Computed values

Crystal  Space group  System  Method  Remark  Calculated E_g [eV]  expt.
Cs2H2Te  C2/c  -1% biaxial strain in the (010) plane  HSE06  -  3.48  -
SnCdSeTe  R3m  -  LDA  -  0.00  -
Zn3InAlSe6  R3  +1.5% biaxial strain in the (0001) plane  HSE06  -  2.24  -
orthorhombic carbon diselenide  Cmce, no. 64  under 1 GPa pressure  TASK  -  2.70  -
tetragonal Sn2AuPdLa  P4/nmm, no. 129  +1.5% strain applied along the [110] axis  vdW-DF-C09  -  0.00  -
tetragonal AlPt2Ti  P4/mmm, no. 123  under biaxial strain of -1% in the (001) plane  WC  -  0.00  -
AlGaS2Se  Cm  -  HSE12  -  2.40  -
orthorhombic CuAuPtSc  Pmmm, no. 47  +2.25% biaxial strain in (001), no Poisson relaxation  HSE06  -  0.00  -
orthorhombic molybdenum mononitride  Pnma, no. 62  -  WC  -  0.00  MoN (P63mc): band gap 0 eV (a metal, no gap)
cubic potassium tantalate  -  -  HSE06  -  3.59  band gap 3.6 eV (n-type)
orthorhombic Ga3Co4Fe  Pmmm, no. 47  -  MS-B86bl  doubtful  0.00  -
orthorhombic zirconia  Pbcn, no. 60  -  HSE06  -  5.99  ZrO2 (phase not stated): band gap 5.6 eV (nominal reported gap)
orthorhombic Co5Hf  Cmmm, no. 65  -  HSEsol  -  0.00  -
triclinic C14H14B2N2O12Pt  P-1, no. 2  under 3 GPa pressure  r²SCAN+D3(BJ)  -  1.57  -
trigonal VZrHfS6  P3m1, no. 156  -  HSE06  -  0.28  -
tetragonal CdPb4Te5  I4/mmm, no. 139  -  AM05  -  0.21  -